Calculated properties

GeO₄Si [P4̄2₁m, no. 113] (+1.6% biaxial strain parallel to (100)) was studied in MACE-MPA-0 (machine-learned potential), where its V/N equals 9 Å³ per atom.

Cr₂MnSe₆Si [R3, no. 146] (+1% biaxial strain parallel to (0001)) was studied in HSE06, where its V/N equals 21 Å³ per atom.

Ca2AlNbO6 [Fm-3m] was studied in PBEsol, where its V/N equals 11 Å³ per atom.

Ga2TeS [P4/mmm] (at 3 GPa) was studied in r2SCAN, where its V/N equals 21 Å³ per atom.

AgCuZn4 [C2/m] (-4.5% biaxial strain in the (100) plane) was studied in r²SCAN+D3(BJ), where its V/N equals 13 Å³ per atom.

Within CAM-B3LYP, HgKN₃O₆ [R3, no. 146] is found to have a V/N of 15 Å³ per atom.

CTe2 [P42/mnm] was studied in SevenNet-0+D3(BJ) (machine-learned potential), where its V/N equals 34 Å³ per atom.

Within PBEsol, Y2Co4SiGe [Amm2] (no spin) is found to have a V/N of 15 Å³ per atom.

Within r²SCAN+D3(BJ), SSe₃SnTi [Cm, no. 8] (+1% biaxial strain parallel to (100)) is found to have a V/N of 24 Å³ per atom.

AuSnSb [P213] (+1% biaxial strain in the (001) plane) was studied in PET-MAD-S 1.6 (machine-learned potential), where its V/N equals 25 Å³ per atom.

Within r2SCAN, Cu2Sb-type AlGeMn ([100] axis strained uniaxially by +0.5%) (remark: doubtful) is found to have a V/N of 15 Å³ per atom. In the lab, unstrained AlGeMn (P4/nmm) shows a volume of 15.15 Å³/atom (diffraction).

C₈H₁₈N₄O₆ [P2₁/c, no. 14] (under 0.5 GPa) was studied in rVV10, where its V/N equals 8 Å³ per atom. Measurements on C8H18N4O6 (P21/c) at ambient pressure find a volume of 9.10 Å³/atom (300 K, diffraction).

Rh3Cu2Ag2 [Cmcm] was studied in PBEsol, where its V/N equals 14 Å³ per atom.

Ge₅Se₅SnTe [P2/m, no. 10] (under 1 GPa) was studied in MACE-MPA-0 (machine-learned potential), where its V/N equals 24 Å³ per atom.

huanzalaite (MgO₄W) was studied in PBEsol, where its V/N equals 11 Å³ per atom. When MgO4W (P2/c) is measured, the volume is 10.98 Å³/atom (diffraction).

C₂₈H₂₀F₄N₆ [P2₁/m, no. 11] (under 3 GPa) was studied in r²SCAN+D3(BJ) (remark: doubtful: the cell isn't fully relaxed), where its V/N equals 9 Å³ per atom. Experiment gives C28H20F4N6 (P21/m) at ambient pressure a volume of 10.20 Å³/atom (100 K, diffraction).

Within PET-OMat-S (machine-learned potential), HfCoSi [Pnma] is found to have a V/N of 14 Å³ per atom.

O₆Th₂Zr [P3̄m1, no. 164] was studied in MACE-MPA-0 (machine-learned potential), where its V/N equals 14 Å³ per atom.

Ag₃Mn₃S₈V [R3̄m, no. 166] was studied in SevenNet-l3i5 (machine-learned potential), where its V/N equals 19 Å³ per atom.

Ga2PAs [Cm] (+2% biaxial strain in the (010) plane) was studied in PET-OMat-S (machine-learned potential), where its V/N equals 23 Å³ per atom.

Within r2SCAN, FeIr₈ [I4/mmm, no. 139] is found to have a V/N of 14 Å³ per atom.

Within r²SCAN+D3(BJ), S₂Sb₂Se [R3̄m, no. 166] is found to have a V/N of 25 Å³ per atom.

Within HSE06+D3, Ga₇InS₃Se₅ [P3m1, no. 156] (under 1.5 GPa) is found to have a V/N of 23 Å³ per atom.

Mo₇Ti [Cmmm, no. 65] (-2% biaxial strain parallel to (100)) was studied in r2SCAN, where its V/N equals 15 Å³ per atom.